Computed values

* Ba₄Zr₃O₁₀ (space group I4/mmm): DFT-r2SCAN ΔHf -3.51 eV per atom
* Sr₄CoIr₃O₁₂ (space group P-1), point defect Va_O⁰, oxygen-rich environment: DFT-r2SCAN ΔEf 2.92 eV
* ScAsTe (space group Pnma), (103) face: DFT-r2SCAN specific surface energy 0.61 J/m^2
* TiPdGe (space group Pnma): DFT-r2SCAN atomic volume 15.5 A^3/atom; vs observed: TiPdGe (P-62m): volume = 15.52 Å³/atom (293 K, diffraction)